Calculated properties

Task: estimate the PET-OMAD-S (machine-learned potential) result for SrCd3Au4 (P3m1).
Answer: Voigt–Reuss–Hill shear modulus 9.71 GPa, Hill Young's modulus EH 27.64 GPa, C11 113.3 GPa, C12 98.26 GPa, C13 36.67 GPa and C33 55.19 GPa

Task: estimate the GGA-PBEsol result for LiGeNO (Pmmn).
Answer: computed energy band gap 1.93 eV

Q: What does LDA give for YMn2C2 (I4/mmm) (spins ferromagnetic)?
A: The near-Fermi-level density of states (DOS, window half-width ≈ 0.4 eV) is 0.862 states/eV per atom and the highest spin moment of any atom is 0.002 μB.

Task: estimate the MGGAC result for Cd2PbSe2Te (P3m1).
Answer: spectral reflectance at 589 nm 27.38 %, optical constant n at 589 nm 3.170, k (589 nm) 0.272, optical constant n at 193 nm 1.525 and k (193 nm) 1.395

Q: What does r²SCAN give for Sr2GeS3 (C2/c)?
A: The threshold energy for strong absorption (10 per micrometer) is 2.983 eV, the spectral reflectance at 589 nm is 22.00 %, the optical constant n at 589 nm is 2.767, the k (589 nm) is 0.000, the optical constant n at 193 nm is 1.622 and the k (193 nm) is 1.317.

Q: What does B3LYP give for Rb3AgNa2Li2Te4 (Fmm2)?
A: The computed energy band gap is 2.08 eV.

Q: What does HSE06+D3 give for AlGaS2Se (Cmc2_1) (+1.6% biaxial strain in the (010) plane)?
A: The volume per atom is 21.3 Å3/atom.

Q: What does r²SCAN give for KLaCl4 (P4/mmm)?
A: The C33 is 41.92 GPa, the C44 is 9.36 GPa, the Poisson's ratio νH in the Hill approximation is 0.294, the longitudinal wave velocity of the polycrystalline aggregate is 4.067 km s⁻¹, the polycrystalline transverse sound velocity is 2.195 km s⁻¹ and the Debye temperature from elastic constants is 236.9 K.

Task: estimate the r2SCAN+rVV10 result for Mg2Si (Pnma) (+1.6% uniaxial strain along [001]).
Answer: near-Fermi-level density of states (DOS, window half-width ≈ 0.4 eV) 0.175 states/eV per atom

Task: estimate the r²SCAN result for HfZrMo4O16 (Pm) (+0.8% biaxial strain in the (001) plane).
Answer: longest Mo bond length in the first coordination shell 1.815 Å and out-of-plane strain normal to (001) -0.541 %

Task: estimate the r2SCAN+SOC result for Na2ThAs2 (P-3m1).
Answer: formation energy per atom -1.06 eV atom⁻¹

Task: estimate the B1WC result for Na5AuAs2 (R-3m).
Answer: computed lowest direct bandgap 1.592 eV

Q: What does PBEsol+DMFT give for Ir2AgRu4 (Imm2)?
A: The largest paramagnetic-state d-shell local moment at long times is 0.190 μB, the max. instantaneous d moment is 1.601 μB and the mass enhancement factor is 1.155.

Task: estimate the r²SCAN result for alpha-SrSiO3 (C2/c).
Answer: volume per atom 15.0 Å3/atom
In experiments on SrSiO3 (C2/c), the volume is 14.92 Å³/atom (293 K, diffraction).

Task: estimate the PBEsol+D3(BJ) result for Li2MgF4 (Cmmm) (remark: doubtful: it includes the strain energy of another functional's geometry).
Answer: formation energy per atom -3.16 eV atom⁻¹

Task: estimate the SCAN+rVV10 result for TiPtS3Se (Pm).
Answer: hole eff. mass (directional harmonic avg.) 0.877 m_e